compound & symmetry & system & expt. & theory & remark & result \\
\hline
Ni$_7$Mn & Fm$\bar{3}$m, #225 & pressure: 16 GPa & - & DFT (LDA) & - & total magnetic moment per atom 0.80 μ_B/atom \\
AlLiRb$_2$H$_6$ & Fm$\bar{3}$m, #225 & - & - & HSE06+BSE & - & median photon energy hν for optical transitions 5.233 eV \\
lead iron tantalate & Pmm2, #25 & -1% uniaxial deformation along [001] & unstrained Pb2FeTaO6 (alloy, R3m): ordered moment 3.08 μB (for Fe, 10 K, neutron powder diffraction) & DFT-HSE06 & not the ground state & max. atomic spin moment m$_s$ 4.230 Bohr magnetons \\
Al$_3$Ga$_5$Se$_7$S & P3m1, #156 & pressure: 0.5 GPa & - & HSE06+D3 & - & V/N 24.2 A^3/atom \\
Sn$_4$CoRuCa$_2$ & Amm2, #38 & - & - & MACE-MPA-0 (machine-learned potential) & without LO-TO splitting & top zone-centre optical mode 188 cm^-1 \\
LaSm3N4 & Pm-3m & -1.2% uniaxial strain along [110] & - & HISS & - & max. atomic spin moment m$_s$ 4.951 Bohr magnetons \\
BaYCu2Ga2 & P-3m1 & -2.4% uniaxial strain along [1-100] & - & DFT-r2SCAN & - & V/N 22.6 A^3/atom \\
LaAu2O4 & I41/a & - & - & SevenNet-l3i5 (machine-learned potential) & - & stiffness matrix element C44 31.24 GPa; isotropic Poisson ratio (VRH) 0.376; longitudinal wave velocity of the polycrystalline aggregate 4.219 km/s; speed of sound (shear waves, polycrystal) 1.880 km/s; elastic Debye temperature θ$_D$ 259.4 K \\